Calculated properties

GeSSe, two-dimensional crystal, at the lattice parameters of TiSSe
functional: DFT-PBE
electronic DOS in a window of about ±0.2 eV centered on the Fermi energy: 0.249 states/eV per atom

Al$_3$GaSb$_4$ [R3m, no. 160], +0.75% biaxial strain parallel to (0001)
functional: DFT-PBE
ε$_⊥$ (normal to the (0001) plane): -0.367 %

Pb$_5$SeTe$_4$ [R$\bar{3}$m, no. 166], uniaxial strain ∥ [11$\bar{2}$0]: -4.5%
functional: LAK
remark: doubtful
orientationally averaged effective hole mass (harmonic average): 0.110 m₀

Na2FI [R-3m]
functional: HSE06@PBE
calculated energy gap: 2.68 eV

InS [P6$_3$/mmc, no. 194], at the lattice parameters of InSe
functional: rev-vdW-DF2
B$_0$: 9 GPa

ScGa3Al2N6 [P3m1]
functional: GLLB-SC
calculated energy gap: 4.05 eV

Al$_2$Hf$_3$Ba$_3$ [P$\bar{4}$m2, no. 115], P = 3 GPa
functional: DFT-PBEsol
a-axis lattice constant: 4.763 Å
cell length c: 9.131 Å
theoretical density: 8.027 g/cm^3
mean nearest-neighbor separation: 3.176 Å
shortest Hf–neighbor distance in the first coordination shell: 3.052 Å
d$_{max}$ from Hf to its first coordination shell: 3.368 Å

GeSi5 [P3m1], at 1 GPa
functional: GW (G0W0@PBE)
calculated energy gap: 0.93 eV

BiSbSeTe$_2$, two-dimensional crystal
functional: DFT-HSE06
remark: doubtful
E$_{vac}$ − E$_{CBM}$: 4.39 eV

FeTe$_2$ [P6$_3$/mmc, no. 194]
functional: rev-vdW-DF2
theoretical density: 7.308 g/cm^3
mean nearest-neighbor separation: 2.606 Å
a-axis lattice constant: 3.592 Å
cell length c: 12.65 Å
d$_{min}$(Fe–any atom): 2.606 Å
experimental value: FeTe2 (frohbergite, Pnnm): density 8.067 g/cm³ (calculated from X-ray cell)

Ba2CuWSe6 [I4/m]
functional: AM05
electronic DOS in a window of about ±0.2 eV centered on the Fermi energy: 0.655 states/eV per atom

Cd2STe [P4/mmm]
functional: SevenNet-l3i5 (machine-learned potential)
V/N: 25.0 Å3/atom

AlAuS$_2$ [C2/m, no. 12]
functional: MACE-MPA-0 (machine-learned potential)
V/N: 18.2 Å3/atom

GaAlN2 [P3m1], P3m1 order with 17% unlike pairs
functional: PET-OMAD-S (machine-learned potential)
total energy minus that of the P3m1 configuration in which 33% of pairs are unlike: -0.324 meV/atom

polar orthorhombic HfO$_2$ [Pca2$_1$, no. 29], +0.8% biaxial strain parallel to (010)
functional: DFT-PBEsol
d$_{max}$ from O to its first coordination shell: 2.238 Å
ε$_⊥$ (normal to the (010) plane): -0.575 %

Sn$_2$Ge$_5$Si [Pm, no. 6], uniaxial strain ∥ [100]: +4.5%
functional: DFT-PBEsol
d$_{max}$ from Ge to its first coordination shell: 2.670 Å
average strain perpendicular to the loading direction: -0.965 %

InAu$_3$Ge$_4$ [P$\bar{3}$m1, no. 164]
functional: PET-MAD-S 1.6 (machine-learned potential)
B$_0$: 66 GPa

Ti$_3$Ba$_3$O$_8$ [C2/m, no. 12], uniaxial strain ∥ [100]: -1%
functional: DFT-PBE
electronic DOS in a window of about ±0.4 eV centered on the Fermi energy: 0.307 states/eV per atom
spin polarisation near the Fermi level: 43.65 %
maximum atom-resolved spin moment: 0.472 Bohr magnetons
strain energy per atom: 0.915 meV/atom
uniaxial stress (tension positive): -1.875 GPa

PtSTe [P3m1, no. 156], P = 1.5 GPa
functional: r2SCAN+D3(BJ)
a-axis lattice constant: 3.816 Å
cell length c: 4.818 Å
theoretical density: 9.694 g/cm^3
mean nearest-neighbor separation: 2.533 Å
shortest S–neighbor distance in the first coordination shell: 2.492 Å
d$_{max}$ from S to its first coordination shell: 2.492 Å

GeSi$_9$ [I$\bar{4}$, no. 82]
functional: Tersoff (force field)
modulus of rigidity (Hill average): 52.71 GPa
polycrystalline Young's modulus (Hill): 133.5 GPa
elastic stiffness c11: 154.6 GPa
elastic stiffness c12: 59.73 GPa
elastic stiffness c13: 71.92 GPa
elastic stiffness c33: 142.3 GPa

SnSi$_7$ [Amm2, no. 38], P = 1.5 GPa
functional: DFT-PBEsol
remark: doubtful: the gap is so narrow that the bands may be crossed or inverted
calculated minimum vertical band gap: 0.190 eV

SnSiC$_2$ [P$\bar{4}$m2, no. 115]
functional: DFT-PBE
remark: without LO-TO splitting
highest-frequency Γ mode without LO–TO splitting: 680 cm⁻¹

RuSr$_2$O$_4$ [Fmmm, no. 69]
functional: DFT-r2SCAN
V/N: 13.6 Å3/atom
experimental value: RuSr2O4 (I4/mmm): volume 13.60 Å³/atom (diffraction)

Zn$_3$Mg$_2$O$_5$ [I$\bar{4}$m2, no. 119], P = 12 GPa
functional: MACE-MPA-0+D3(BJ) (machine-learned potential)
V/N: 11.1 Å3/atom

body-centered cubic Mo, uniaxial strain ∥ [111]: -1.2%
functional: DFT (LDA)
V/N: 15.1 Å3/atom
experimental value: unstrained Mo (Im-3m): volume 15.57 Å³/atom (diffraction)

AlYO$_3$ [R$\bar{3}$c, no. 167]
functional: DFT-PBE
V/N: 10.4 Å3/atom
experimental value: AlYO3 (P63/mmc): volume 12.34 Å³/atom (diffraction)

SnSi$_3$O$_8$ [R3m, no. 160]
functional: DFT (LDA)
orientationally averaged effective hole mass (harmonic average): 1.858 m₀

NbTiSr$_2$O$_6$ [P4/mmm, no. 123], -3% biaxial (001) strain at constant perpendicular cell length
functional: RPBE
strain energy per atom: 32.94 meV/atom
average of the two in-plane principal stresses (tension taken as positive): -14.64 GPa

HfZr2TiO8 [Pmm2]
functional: DFT-PBE
remark: doubtful: it includes the strain energy of another functional's geometry
formation energy: -3.43 eV/atom

double perovskite InAgCs$_2$F$_6$ [Fm$\bar{3}$m, no. 225], uniaxial strain ∥ [001]: +1.5%
functional: DFT-PBE
electron effective mass m*: 0.44 m₀

Zr$_4$CN$_3$ [Pm$\bar{3}$m, no. 221]
functional: PET-OMat-S (machine-learned potential)
V/N: 12.4 Å3/atom

CdO [F$\bar{4}$3m, no. 216]
functional: PET-OMat-S+D3(BJ) (machine-learned potential)
modulus of rigidity (Hill average): 16.76 GPa
polycrystalline Young's modulus (Hill): 47.55 GPa
elastic stiffness c11: 108.0 GPa
elastic stiffness c12: 92.20 GPa
elastic stiffness c44: 27.64 GPa